{"formula": "C6H4Cl2N2NiO", "sg": "P2/c", "xc": "r2SCAN+rVV10", "⟨q_Bader⟩(Ni) [e]": 1.19, "⟨q_Bader⟩(C) [e]": 0.17, "⟨q_Bader⟩(O) [e]": -0.30, "⟨q_Bader⟩(N) [e]": -0.56, "⟨q_Bader⟩(H) [e]": 0.11, "⟨q_Bader⟩(Cl) [e]": -0.63}
{"formula": "scandium iridium boride Sc3Ir7B2", "sg": "Cmmm", "xc": "r2SCAN", "ħω_p [eV]": 2.71, "rms Fermi velocity ⟨v_F²⟩^(1/2) [×10⁵ m/s]": 2.97, "electrical resistivity times electron MFP [×10⁻¹⁶ Ω m²]": 21.2, "ω_p,min [eV]": 2.06, "plasma frequency along the direction where it is highest [eV]": 3.11, "resistivity–mean free path product along the best axis [×10⁻¹⁶ Ω m²]": 17.2}
{"formula": "scandium zirconium zinc nitride Sc2ZrZnN", "sg": "P4/mmm", "xc": "r2SCAN", "⟨q_Bader⟩(Sc) [e]": 1.46, "⟨q_Bader⟩(Zr) [e]": 1.25, "⟨q_Bader⟩(Zn) [e]": -2.08, "⟨q_Bader⟩(N) [e]": -2.09}
{"formula": "silver tantalum selenide AgTaSe3", "sg": "Cmcm", "xc": "r2SCAN", "calculated E_g^SOC [eV]": 0.00}
{"formula": "Bi2Ge3Te6", "sg": "R3m", "xc": "r2SCAN+rVV10", "ħω_p [eV]": 0.80, "rms Fermi velocity ⟨v_F²⟩^(1/2) [×10⁵ m/s]": 2.80, "electrical resistivity times electron MFP [×10⁻¹⁶ Ω m²]": 232, "ω_p,min [eV]": 0.73, "plasma frequency along the direction where it is highest [eV]": 0.83, "resistivity–mean free path product along the best axis [×10⁻¹⁶ Ω m²]": 213}
{"formula": "Rb3AsSe16", "sg": "Fd-3", "xc": "r2SCAN+rVV10", "⟨q_Bader⟩(Rb) [e]": 0.82, "⟨q_Bader⟩(As) [e]": 0.58, "⟨q_Bader⟩(Se) [e]": -0.19}
{"formula": "palladium indium sulfide Pd8In2S", "sg": "Immm", "xc": "r2SCAN", "absorptive part ε_2 of the interband dielectric function averaged from 800 to 2500 nm": 33}
{"formula": "sodium thulium scandium selenide Na4TmSc3Se8", "sg": "R-3m", "xc": "r2SCAN shifted to the HSE06 gap", "refractive index at 589 nm (E ⊥ c)": 2.75, "c-axis refractive index at 589 nm": 2.47}
{"formula": "strontium yttrium manganese oxide Sr2YMnO5", "sg": "Cmc2_1", "xc": "r2SCAN+U", "number of 4d electrons per yttrium atom in filled states": 1.3, "barycentre of the filled part of the Y 4d band referenced to the valence band edge E_v [eV]": -2.89, "number of 3d electrons per manganese atom in filled states": 5.0, "barycentre of the filled part of the Mn 3d band referenced to the valence band edge E_v [eV]": -3.23, "number of 2p electrons per oxygen atom in filled states": 5.1, "barycentre of the filled part of the O 2p band referenced to the valence band edge E_v [eV]": -2.35}
{"formula": "cesium radium iodide Cs6RaI8", "sg": "R-3", "xc": "r2SCAN+rVV10", "distance to the convex hull [meV atom⁻¹]": 52, "cohesive energy of the solid [eV per atom]": 3.00, "D_calc [g/cm³]": 4.15, "formation energy per atom including spin-orbit coupling [eV per atom]": -1.789}
{"formula": "BaAl2O(BO3)2", "sg": "R32", "xc": "r2SCAN shifted to the HSE06 gap", "RI (long-wavelength limit)": 1.54, "ε_∞": 2.37, "optical constant n at 589 nm": 1.55, "birefringence Δn at long wavelengths": 0.042, "birefringence at 589 nm": 0.044, "Abbe number V_d": 68, "observed": "electronic permittivity = 2.46 (in the basal plane, square of the refractive index at the longest measured wavelength)"}
{"formula": "cesium rubidium mercury fluoride CsRbHgF6", "sg": "P3m1", "xc": "r2SCAN", "average QTAIM atomic volume of Cs [Å^3]": 31.6, "average QTAIM atomic volume of Rb [Å^3]": 25.8, "average QTAIM atomic volume of Hg [Å^3]": 14.1, "average QTAIM atomic volume of F [Å^3]": 15.7}
{"formula": "niobium aluminum boride Nb5Al3B", "sg": "P6_3/mcm", "xc": "r2SCAN", "shortest Nb–B distance [Å]": 2.31, "nearest-neighbour Nb–Nb distance [Å]": 2.65, "shortest Nb–Al distance [Å]": 2.74}
{"formula": "Sc-Pd-Ga compound Sc2PdGa8", "sg": "P4/mmm", "xc": "r2SCAN", "E_f [eV per atom]": -0.50}
{"formula": "Mg-Pd-Pt-Cu compound MgPdPtCu", "sg": "F-43m", "xc": "r2SCAN", "remark": "metallic, and in good metals electrons carry most of the heat", "Pugh's ductility index (B/G)": 2.85, "speed of longitudinal sound waves [km/s]": 4.46, "transverse elastic wave velocity v_t [km/s]": 2.18, "Debye velocity [km/s]": 2.45, "T_Debye [K]": 301, "κ_L,min [W m⁻¹ K⁻¹]": 0.83}
{"formula": "BaAgTe2S4", "sg": "I-42m", "xc": "r2SCAN+rVV10", "energy width ΔE of the hyperbolic window [eV]": 0.00, "absorptive part ε_2 of the interband dielectric function averaged from 800 to 2500 nm": 35}